Calculated properties

Within PBE+D4, Mg3CdZn4O8 in Pm (-1% uniaxial strain along [001]) is found to have a theoretical band gap of 0.9 eV.
Within DFT-r2SCAN, monoclinic Ti5W2HfC8 in C2/m, no. 12 is found to have a formation energy of -0.8 eV/atom.
Within DFT-PBEsol, Nb3WO8 in Cmmm (at 6 GPa) is found to have a volume of 11 Å³/atom.
Within SCAN, a two-dimensional (2D) nanosheet of CrCl3 (chromic chloride) (on the lattice of CrBr3) is found to have an electron affinity of 5.0 eV.
1T-SnSe2 in P-3m1 was studied in GW (G0W0@PBE), where its theoretical smallest direct gap equals 1.365 eV. Experiment gives SnSe2 (P-3m1) a smallest direct gap of 1.62 eV (CdI2 type (C6), direct transition, optical absorption).
α-lithium metagallate was studied in GW (G0W0@PBE), where its theoretical band gap equals 6.1 eV. In the lab, LiGaO2 (orthorhombic, Pna21) shows a band gap of 5.6 eV.
Within PET-OMat-S (machine-learned potential), TaGe3 in Pm-3n is found to have a formation energy of 0.2 eV/atom.
GaIn2BN4 in Pm was studied in DFT-PBE, where its hole mass (harmonic mean over directions) equals 0.239 m_e.
A two-dimensional (2D) nanosheet of MoSTe was studied in DFT-r2SCAN (remark: doubtful), where its ionization energy equals 6.1 eV.
cubic MnNaCsH6 in F-43m, no. 216 was studied in DFT-PBEsol, where its mean electron effective mass equals 2.67 m_e.
Within DFT-PBE, cotunnite-type plumbous fluoride is found to have a mean electron effective mass of 0.88 m_e.
monoclinic NiFeBP in Pm, no. 6 (at 4 GPa) was studied in DFT-PBE, where its theoretical band gap equals 0.0 eV.
CuPt-ordered Ga2PAs in R3m was studied in PBE+D3(BJ), where its formation energy equals -0.4 eV/atom.
Within r²SCAN+rVV10, tetragonal La2AsO2 in I4/mmm, no. 139 (remark: doubtful: it includes the strain energy of another functional's geometry) is found to have a formation energy of -3.0 eV/atom.
orthorhombic Ta2Se5 in Cmmm, no. 65 (at 1 GPa) was studied in WC (remark: doubtful: the average over energy may be far from the value at the Fermi level itself, and can even change the other way), where its density of states within about 0.2 eV of the Fermi level equals 0.599 states/eV per atom.
rock-salt lanthanum monoarsenide in Fm-3m, no. 225 (-3% biaxial strain in the (001) plane) was studied in revPBE, where its volume equals 29 Å³/atom. Experiment gives unstrained LaAs (Fm-3m) a volume of 28.72 Å³/atom (diffraction).
Within DFT-PBEsol, cubic Sc4ZnCdO8 in F-43m, no. 216 (remark: without LO-TO splitting) is found to have a highest zone-center phonon frequency of 648 cm-1.
Within MACE-MPA-0 (machine-learned potential), gamma-dimagnesium silicate (remark: without LO-TO splitting) is found to have a highest zone-center phonon frequency of 770 cm-1. As measured, it has a highest zone-centre phonon of 837 cm⁻¹ (spinel, powder, micro-Raman).
Within DFT-PBE, trigonal AlGa5N6 in P31m, no. 157 is found to have a volume of 12 Å³/atom.
Within DFT-PBEsol, zinc-blende beryllium selenide in F-43m, no. 216 (-3.6% uniaxial strain along [111]) is found to have a lattice constant a of 5.092 Å, a density of 4.432 g/cm³, a mean distance to the nearest neighbour of 2.176 Å, a shortest distance from Se to its first shell of neighbours of 2.176 Å, a longest distance from Se to its first shell of neighbours of 2.215 Å and a mean transverse strain of 0.684 %. When unstrained BeSe (sphalerite, F-43m) is measured, a = 5.13 Å. When unstrained BeSe (zincblende, F-43m) is measured, the density is 4.32 g/cm³ (calculated (X-ray) density).
B2 RuTi in Pm-3m was studied in DFT-PBE, where its bulk modulus equals 215 GPa.
trigonal ordered Cd0.5Hg0.5Te in P3m1, no. 156 (at 2 GPa) was studied in Stillinger-Weber (force field) (remark: without LO-TO splitting), where its highest zone-center phonon frequency equals 206 cm-1.
hexagonal ordered Sn0.5Si0.5C in P-6m2, no. 187 (on the lattice of GeSiC2) was studied in DFT-HSE06, where its theoretical band gap equals 0.9 eV.
Within GW (G0W0@PBEsol), 4H-SiC in P63mc (at 10 GPa) is found to have a theoretical band gap of 3.2 eV. In experiments on SiC (4H polytype, P63mc) at ambient pressure, the band gap is 3.26 eV.